DFT results

Formula  Space group  System  Functional  Remark  Result  observed
PdZr2Si2  Immm, no. 71  -  HISS  -  density of states N(E) averaged over approximately EF ± 0.2 eV 0.420 states/eV per atom  -
In3Fe2  P-3m1, no. 164  -  DFT-PBEsol  -  density of states N(E) averaged over approximately EF ± 0.2 eV 0.549 states/eV per atom; spin polarisation near the Fermi level -47.63 %; isotropic shear modulus μ (Hill approximation) 32.33 GPa; Young's modulus (Voigt–Reuss–Hill average) 86.92 GPa; elastic constant C11 135.0 GPa; elastic constant C12 100.6 GPa  -
InLaGe2  P-3m1, no. 164  -  MACE-MPA-0 (machine-learned potential)  -  isotropic shear modulus μ (Hill approximation) 19.12 GPa; Young's modulus (Voigt–Reuss–Hill average) 51.68 GPa; elastic constant C11 86.80 GPa; elastic constant C12 53.14 GPa; elastic constant C13 38.76 GPa; elastic constant C33 88.21 GPa  -
Zn4Cs4As3P  Imm2, no. 44  -  MACE-MPA-0 (machine-learned potential)  -  B0 28 GPa  -
AlLa2Te  Cmcm, no. 63  -  DFT-r2SCAN  without LO-TO splitting  highest phonon wavenumber at q = 0 (without LO–TO splitting) 268 cm^-1  -
In2As  P63/mmc, no. 194  -  TM  -  formation energy per atom 0.0 eV/atom  -
GeSiC2  P-6m2  -1% uniaxial strain along [11-20]  r2SCAN+D3(BJ)  -  c lattice constant 6.992 Å; D_calc 3.478 g/cm^3; avg. NN distance rNN 1.809 Å; shortest Si–X distance (X in the first shell) 1.808 Å; longest Si bond length in the first coordination shell 1.816 Å; ⟨ε⊥⟩ 0.202 %  -
KTaO3  Pm-3m  +1.5% uniaxial strain along [110], other dimensions held  ωB97X  -  calculated lowest direct band-gap energy E_dir 8.990 eV  unstrained KTaO3 (Pm-3m): smallest direct gap = 4.35 eV (single crystal, spectroscopic ellipsometry)
ZnAlPS  R3m  -  TASK  -  calculated bandgap 3.2 eV  -
AlBN2  R3m, no. 160  at 5 GPa  PET-MAD-S 1.6 (machine-learned potential)  -  cell volume per atom 8 A^3/atom  -
IrTiGe  F-43m, no. 216  -  DFT-PBEsol  -  elastic constant C44 47.26 GPa; ħω_p (directional average) 3.903 eV; mean ρ0 × λ over crystal directions 8.448 10⁻¹⁶ Ω m²; Hill-averaged Poisson ratio 0.387; polycrystalline longitudinal elastic wave velocity vl 4.804 km s⁻¹; transverse elastic wave velocity in the polycrystal 2.063 km s⁻¹  -
GeZr2S3Se3  P3m1, no. 156  -  TASK  -  electron effective mass m* 0.48 mₑ  -
ScRbTe2  R-3m, no. 166  +1% uniaxial strain along [1-100]  PET-OMat-S (machine-learned potential)  -  E_strain 0.436 meV per atom; uniaxial stress (tension positive) 0.408 GPa  -
Zn3SeTe2  P63mc, no. 186  -  DFT-r2SCAN  -  calculated lowest direct band-gap energy E_dir 1.084 eV  -
InY  R-3m, no. 166  -  PET-OMAD-S (machine-learned potential)  -  θD from elastic constants 210.4 K  -
Zn2TiSb  I-4m2, no. 119  on the lattice of ZrZn2Sb  PBEsol+DMFT  -  maximum long-time d-shell magnetic moment in the paramagnetic phase 0.316 μ_B; instantaneous d-shell moment (maximum over sites) 1.783 μ_B; mass enhancement m*/m 1.280  -